According to rVV10, Br5 H2 In1 (space group P1) (using the H$_{2}$GaBr$_{5}$ cell parameters) has a lowest optical phonon at the zone centre (negative if imaginary) of 41.54 cm⁻¹.

According to r2SCAN meta-GGA, marcasite-type RuN$_{2}$ (remark: without LO-TO splitting) has a highest zone-center phonon of 1013 cm-1.

At the optB88-vdW level, Cl6 In2 Na1 Sc1 (space group R3) (remark: doubtful) shows a theoretical band gap of 3.01 eV.

At the r2SCAN meta-GGA level, TiPd3 (space group I4/mmm) shows a volume of 14.8 Å³/atom. Experimentally, TiPd3 (Pm-3m) has a volume of 13.94 Å³/atom (diffraction).